{"compound": "SnSi2", "space_group": "Cm", "method": "HSE06@PBE", "computed Eg [eV]": 0.78}
{"compound": "orthorhombic F5 Fe4 S3", "space_group": "Cmcm, orthorhombic", "method": "DFT-PBEsol", "remark": "not the ground state", "computed Eg [eV]": 0.00}
{"compound": "orthorhombic Bi2 Ca1", "space_group": "Cmcm, orthorhombic", "method": "DFT-PBEsol", "computed Eg [eV]": 0.00, "lab value": "band gap = 0 eV (a metal, no gap)"}
{"compound": "monoclinic ordered Sn0.5Si0.5O2", "space_group": "Cc, monoclinic", "method": "B3LYP", "computed Eg [eV]": 5.08}
{"compound": "rhombohedral Al1 In1 O3", "space_group": "R3c, rhombohedral", "method": "MS2", "computed Eg [eV]": 2.72}
{"compound": "Cs2SeBr6", "space_group": "Fm-3m", "system": "-1.2% uniaxial strain along [111]", "method": "HSE06@PBE", "computed Eg [eV]": 2.49}
{"compound": "orthorhombic As1 Hg1 I2 N1", "space_group": "Amm2, orthorhombic", "system": "external pressure of 1.5 GPa", "method": "HSE06@PBE", "computed Eg [eV]": 1.79}
{"compound": "SnGeO4", "space_group": "Cmmm", "method": "GW (G0W0@PBE)", "computed Eg [eV]": 2.09}
{"compound": "monoclinic As1 La2 O8 Ta1", "space_group": "Cm, monoclinic", "method": "HSE06@PBE", "computed Eg [eV]": 3.97}
{"compound": "wurtzite gallium monophosphide", "space_group": "P6_3mc, hexagonal", "system": "(0001) in-plane biaxial strain of +1.5%", "method": "DFT (LDA)", "computed Eg [eV]": 1.01, "lab value": "GaP (wurtzite, P63mc): band gap = 2.13 eV (nanostructure, 4 K)"}
{"compound": "rhombohedral B1 Ga1 P2", "space_group": "R3m, rhombohedral", "method": "revTPSS", "computed Eg [eV]": 0.45}
{"compound": "trigonal S3 Se1 Ti1 W1", "space_group": "P3m1, trigonal", "system": "(0001) in-plane biaxial strain of +0.75%", "method": "DFT-PBE", "computed Eg [eV]": 0.00}
{"compound": "Bi2 Cd1 Te4", "system": "ultrathin sheet, at the lattice parameters of MnBi2Te4", "method": "DFT-HSE06", "computed Eg [eV]": 1.24}
{"compound": "monoclinic C5 Nb1 Ta2 W2", "space_group": "C2/m, monoclinic", "system": "under uniaxial strain of +1.5% in the [001] direction, other dimensions fixed", "method": "DFT-r2SCAN", "computed Eg [eV]": 0.00}
{"compound": "trigonal Co7 Pd3", "space_group": "P3m1, trigonal", "system": "uniaxially strained by +0.5% along [1-100]", "method": "DFT-PBE", "computed Eg [eV]": 0.00}
{"compound": "MgAl2HfO6", "space_group": "P4/mmm", "method": "r²SCAN+rVV10", "computed Eg [eV]": 2.88}
{"compound": "monoclinic S4 Sn1 Zr1", "space_group": "P2/m, monoclinic", "method": "DFT-HSE06", "computed Eg [eV]": 0.47}
{"compound": "monoclinic silicon(IV) oxide", "space_group": "C2, monoclinic", "method": "HSE06@PBE", "computed Eg [eV]": 7.48, "lab value": "SiO2 (phase not stated): band gap = 9.0 eV (300 K)"}
{"compound": "rhombohedral As1 S1 Sb1 Te2", "space_group": "R3m, rhombohedral", "system": "external pressure of 2 GPa", "method": "HSE06@PBE", "remark": "doubtful: the step to a band edge, which was taken from another method's bands, may not hold here", "computed Eg [eV]": 0.24}
{"compound": "BiAlSb2Te6", "space_group": "R3m", "system": "+1.6% biaxial strain in the (0001) plane", "method": "optB88-vdW", "remark": "doubtful: the gap is so narrow that the bands may be crossed or inverted", "computed Eg [eV]": 0.06}
{"compound": "Tl4AsF", "space_group": "R-3m", "method": "DFT-PBEsol", "computed Eg [eV]": 0.00}
{"compound": "BaPbSn2O6", "space_group": "P4/mmm", "system": "on the lattice of BaPbTi2O6", "method": "MS2", "computed Eg [eV]": 3.10}
{"compound": "gamma-InSe", "space_group": "R3m", "system": "at 3 GPa", "method": "HSE06@PBE", "computed Eg [eV]": 1.06, "lab value": "InSe (layered bulk crystal, polytype not specified, R3m) at ambient pressure: band gap = 1.35 eV (optical transmission)"}
{"compound": "wurtzite gallium monoarsenide", "space_group": "P6_3mc, hexagonal", "system": "(0001) in-plane biaxial strain of +2.4%", "method": "PBE+D3(BJ)", "computed Eg [eV]": 0.15, "lab value": "unstrained GaAs (zincblende, F-43m): band gap = 1.42 eV (300 K, spectroscopic ellipsometry)"}